Calculated properties

[PBE] InAuCs2Br6 (space group No. 225): volume per atom = 35.0 A^3/atom
[PBEsol] GaTlPAs (space group No. 156): volume per atom = 24.8 A^3/atom
[PBEsol] MnP-type PdSi (space group Pnma), at 1.5 GPa: volume per atom = 14.4 A^3/atom; vs experimental value: PdSi (Pnma) at ambient pressure: volume 14.51 Å³/atom (diffraction)
[PET-OMat-S (machine-learned potential)] In3BAs4 (space group No. 6), +1.5% [010] uniaxial strain: volume per atom = 25.3 A^3/atom
[SevenNet-0 (machine-learned potential)] rutile VO2 (space group P42/mnm), +0.8% biaxial strain in the (001) plane: volume per atom = 10.4 A^3/atom; vs experimental value: unstrained VO2 (P42/mnm): volume 9.77 Å³/atom (diffraction)
[WC] Sn3SiGe4 (space group No. 215): volume per atom = 26.4 A^3/atom
[PBEsol] ReZnS4 (space group No. 10), at a pressure of 9 GPa: volume per atom = 15.5 A^3/atom
[GFN1-xTB (tight binding)] MoW2TaSe8 (space group No. 187): volume per atom = 19.0 A^3/atom
[CHGNet 0.3.0 (machine-learned potential)] CuCaF4 (space group No. 140): volume per atom = 13.1 A^3/atom; vs experimental value: volume 12.43 Å³/atom (diffraction)
[GFN1-xTB (tight binding)] Ga2InP2As (space group Imm2), -0.8% uniaxial strain along [100]: volume per atom = 23.6 A^3/atom
[PBEsol] Mo2Pt3Pd (space group Pmm2), +1% biaxial strain in the (001) plane: volume per atom = 15.0 A^3/atom
[PBE] NbVTl6O8 (space group No. 38): volume per atom = 21.9 A^3/atom
[PET-OMAD-S+D3(BJ) (machine-learned potential)] Mo4S3Se5 (space group No. 6), +1% [100] uniaxial strain: volume per atom = 18.0 A^3/atom
[PET-OMAD-S (machine-learned potential)] HgCdTe2 (space group No. 26), +1.2% [100] uniaxial strain: volume per atom = 34.5 A^3/atom
[EAM (force field)] Al4NiPt3 (space group No. 146), ε_biax = +1% in the (0001) plane: volume per atom = 14.9 A^3/atom
[PBE] Ni2TeCS2 (space group No. 4): volume per atom = 15.9 A^3/atom
[RPBE] ZrSnO3 (space group No. 99): volume per atom = 15.6 A^3/atom
[PBEsol] AlGaGd2O6 (space group No. 146): volume per atom = 11.8 A^3/atom
[r²SCAN] AlN (space group F-43m), -0.75% uniaxial strain along [111]: volume per atom = 10.4 A^3/atom; vs experimental value: unstrained AlN (P63mc): volume 10.43 Å³/atom (diffraction)
[PBEsol] Pt2Th (space group No. 227): volume per atom = 19.3 A^3/atom
[rev-vdW-DF2] WSnS4 (space group P-6m2): volume per atom = 20.1 A^3/atom
[PBEsol] Al2GeSiO7 (space group Cm), -1.5% biaxial strain in the (001) plane: volume per atom = 10.3 A^3/atom
[PET-OMat-S (machine-learned potential)] BaNCTeCl (space group No. 11): volume per atom = 28.2 A^3/atom
[MACE-MPA-0 (machine-learned potential)] PdFe3Li3O8 (space group No. 166), ε_biax = +1.6% in the (0001) plane: volume per atom = 10.8 A^3/atom